Computed values

We ran derived from VASP (r2SCAN) and from harmonic phonons (PBEsol) on BaHoFe2O5 (space group P4/mmm) and found that its volumetric heat capacity at 298 K (PBEsol, harmonic approximation) is 2.80 MJ/(m³·K).
We ran HSE06 on wulfenite (PbMoO4) (space group I41/a) and found that its volume per atom is 15.2 Å³ per atom. When PbMoO4 (I41/a) is measured, the volume is 14.90 Å³/atom (diffraction).
We ran r2SCAN on Ca<sub>2</sub>Ti<sub>3</sub>O<sub>8</sub> (space group Cmm2, orthorhombic) and found that its static dielectric constant is 18.7.
When SrCdSi<sub>2</sub>O<sub>6</sub> (space group C2/c, monoclinic) is calculated with r2SCAN, the computed minimum vertical gap between the valence and conduction bands is 4.48 eV.
When InGaAl2Sb4 (space group R3m) is calculated with r2SCAN+rVV10, the mass per unit volume is 4.97 g/cc, the formation energy with respect to competing phases is 15 meV/atom and the cohesive energy of the solid is 3.25 eV atom⁻¹.
When La<sub>3</sub>YC<sub>6</sub> (space group R3c, rhombohedral) is calculated with r2SCAN, the mass per unit volume is 5.84 g/cc, the formation energy with respect to competing phases is 38 meV/atom and the density of states at the Fermi energy is 0.22 per eV per atom.
We ran r2SCAN+rVV10 on CaBeSi (space group P6<sub>3</sub>/mmc, hexagonal) and found that its volume per atom is 18.9 Å³ per atom.
When IrAg2I6 (space group R-3, No. 148) is calculated with r2SCAN+rVV10, the enthalpy of formation is -0.19 eV atom⁻¹.
We ran HSE06 on Li<sub>4</sub>MgSeS<sub>2</sub> (space group I-4m2, tetragonal) and found that its enthalpy of formation is -1.42 eV atom⁻¹.
When Hg<sub>2</sub>GeS<sub>4</sub> (space group I-4, tetragonal) is calculated with r2SCAN, the magnetic moment is 0.00 Bohr magnetons per atom.
We ran PBEsol on AcOBr (actinium oxybromide) (space group P4/nmm, tetragonal) and found that its enthalpy of formation is -3.03 eV atom⁻¹.
We ran anisotropic Eliashberg theory in PBEsol on Li<sub>4</sub>Si<sub>2</sub>H (space group Cmmm, orthorhombic) and found that its critical temperature within the anisotropic Migdal–Eliashberg formalism is 0.0 K.
When Tl<sub>2</sub>Zr(PO<sub>4</sub>)<sub>2</sub> (space group P-3, trigonal) is calculated with r2SCAN, the enthalpy of formation is -2.47 eV atom⁻¹.
We ran r2SCAN+rVV10 on Li<sub>2</sub>GeSiO<sub>5</sub> (space group Cm, monoclinic) and found that its enthalpy of formation is -2.35 eV atom⁻¹.
When NbNi2Rh (space group Pmmn) is calculated with r2SCAN, the computed bandgap energy is 0.00 eV.
We ran r2SCAN on monoclinic double perovskite La<sub>2</sub>MgHfO<sub>6</sub> and found that its mass per unit volume is 7.28 g/cc, its formation energy with respect to competing phases is -3 meV/atom and its cohesive energy of the solid is 6.93 eV atom⁻¹.